Compound; Symmetry; System; Method; Remark; Result; observed
CuNi2O4; P2/m, no. 10; -; r2SCAN; -; "maximum on-site magnetic moment 1.50 μB; magnetic polarization J 0.00 T"; -
NaGd2F7; C2; -; PBE; -; theoretical minimum direct energy gap 4.35 eV; -
Li2US2; I4/mmm, no. 139; -; PBE; -; "maximum on-site magnetic moment 2.72 μB; magnetic polarization J 0.51 T; magnitude of the spin polarization at the Fermi level 77 %; ferromagnetic stabilization energy relative to the lowest competing magnetic order 3 meV per magnetic atom"; -
LiFeSe2; I-42d, no. 122; -; r2SCAN; -; "ρ 3.98 g/cm^3; cohesive energy per atom 3.62 eV atom⁻¹"; -
Mg2CdBi2; R3m, no. 160; -; r2SCAN; -; ΔH_f -0.16 eV atom⁻¹; -
IrSBr; R-3, no. 148; -; r2SCAN+rVV10; -; ΔH_f -0.43 eV atom⁻¹; -
CaCoTc2O6; R3, no. 146; start: r²SCAN; spin-polarised G₀W₀@r2SCAN; -; energy separation from the CBM up to the lowest empty d state in one-shot GW on r2SCAN 0.00 eV; -
Cs4NiO5; Cm, no. 8; -; r2SCAN+U; the magnetic order is undecided; "maximum on-site magnetic moment 0.76 μB; magnetic polarization J 0.05 T; magnitude of the spin polarization at the Fermi level 98 %; ferromagnetic stabilization energy relative to the lowest competing magnetic order 11 meV per magnetic atom"; -
Y3Sn; Pm-3m, no. 221; -; PBE; -; cell volume per atom 28.2 Å3/atom; -
scheelite-type lead(II) tungstate; I41/a, no. 88; -; r2SCAN+rVV10; -; cell volume per atom 14.8 Å3/atom; volume 15.28 Å³/atom (diffraction)
chromium(IV) fluoride; I41md, no. 109; -; r2SCAN; -; cell volume per atom 11.9 Å3/atom; CrF4 (C2/c): volume 12.42 Å³/atom (diffraction)
CsCuNi2S4; Cmmm, no. 65; -; r2SCAN; -; magnetic moment per atom 0.00 μB/atom; -